chalcostibite copper antimony disulphide by MS-PBEl => calculated band gap 0.88 eV; vs measured: optical gap 1.4 eV (taken as an indirect edge, at an unstated temperature, by diffuse reflectance, on a powder)